Calculated properties

| Crystal | Symmetry | System | experimental value | Theory | Remark | Result |
|---|---|---|---|---|---|---|
| Al3Ga3N5P | P1 | - | - | B1WC | - | E_onset (α = 10 μm⁻¹) 4.602 eV; reflectivity at 589 nm 16.98 %; refractive index at 589 nm 2.402; extinction coefficient at 589 nm 0.000; refractive index at 193 nm 2.931; extinction coefficient at 193 nm 1.221 |
| WMo2AlN4 | P3m1 | neutral N-site vacancy (VN) (next to 1 Mo and 3 W), 32-atom supercell, referenced to the pure elements | - | r2SCAN+SOC | doubtful: it includes the strain energy of another functional's geometry | E_f 1.2 eV |
| Mg2CaZnO4 | Pmm2 | - | - | PET-OMAD-S+D3(BJ) (machine-learned potential) | doubtful: the cell and its end members may not have kept one structure | MgZnO2–MgCaO2 mixing energy (Pmmn endmembers as reference) 26.25 meV atom⁻¹ |
| zircon-type ScAsO4 | - | (110) slab, d_slab = 9.5 Å | - | LDA | - | surface energy σ 1.1 J/m^2 |
| Sc4Cu3AuGa4 | Pm | - | - | r²SCAN | - | density ρ 6.918 g/cm^3; average distance from each atom to its closest neighbor 2.592 Å; lattice parameter a 6.555 Å; cell parameter along the b axis 4.229 Å; cell length c 7.327 Å; ∠(a, c) of the conventional cell 90.15 ° |
| Sc6RuP2 | P31m | Ti-for-Sc substitution (TiSc) (11-fold site), 1-in-18 replacement | - | r²SCAN | - | D(E) averaged from about 0.4 eV below to about 0.4 eV above E_F 0.875 states/eV per atom |
| NaCuZrTe3 | Pnma | (001) slab, d_slab = 10.8 Å | - | HISS | - | theoretical band gap 1.2 eV |
| PtAgCu2Al6 | Cm | - | - | PBEsol | - | average volume per atom 16 A^3/atom |
| In4B4P2SbAs5 | I-42m | - | - | LDA | - | D(E) averaged from about 0.4 eV below to about 0.4 eV above E_F 0.081 states/eV per atom |
| Ga6NP2As3 | C2 | neutral As-site vacancy (VAs) (site 3 of 3), supercell size: 36 atoms | - | r2SCAN+D3(BJ)-ATM+SOC | - | theoretical energy gap between occupied and unoccupied states 0.000 eV |
| Zr3Fe3NiGe2 | P31m | - | - | r²SCAN | - | lattice parameter a 6.725 Å; cell length c 3.679 Å |
| 3C-BaRuO3 | - | - | BaRuO3 (R-3m): volume = 13.78 Å³/atom (diffraction) | PBEsol | doubtful | average volume per atom 13 A^3/atom |
| La3Rh9B2Ge | P-3m1 | neutral Rh-site vacancy (VRh) (10-fold site), 30-atom supercell, referenced to the pure elements | - | r2SCAN+D3(BJ)-ATM | - | E_f 0.2 eV |
| Fe5Ge3 | P6_3/mcm | Al-for-Fe substitution (AlFe) (8-fold site), 1-in-20 replacement | - | r²SCAN | - | lattice parameter a 7.082 Å; cell length c 4.839 Å; mean dopant-site bond length (CN = 8) 2.525 Å; ΔV_atom/V_atom 1.826 % |
| Ba3Au4 | - | (010) film, about 12 Å thick, with Ni for the outermost Au | - | PBEsol | - | average distance from each atom to its closest neighbor 2.763 Å; z_max − z_min of the atomic positions 9.659 Å; distance from a substituent to the closest unsubstituted atom of the slab 2.437 Å |
| HfNi2Cu | I4/mmm | - | - | LDA | - | D(E) averaged from about 0.2 eV below to about 0.2 eV above E_F 0.393 states/eV per atom; avg. Fermi velocity v_F 4.681 10⁵ m/s |